Calculated properties

| formula | space group | functional | cell volume per atom [Å³ per atom] | measured |
|---|---|---|---|---|
| LaBi2O4I | P4/mmm, tetragonal | r²SCAN+D4 | 19.4 | volume = 19.32 Å³/atom (diffraction) |
| NaAlF4 | C2, monoclinic | DFT-r2SCAN | 13.5 | NaAlF4 (Cmcm): volume = 11.84 Å³/atom (diffraction) |
| tetragonal NbO(PO4) | - | DFT-r2SCAN | 12.1 | volume = 11.97 Å³/atom (diffraction) |
| NaBa3Nd8Pd4O20 | I4, tetragonal | DFT-r2SCAN | 15.0 | - |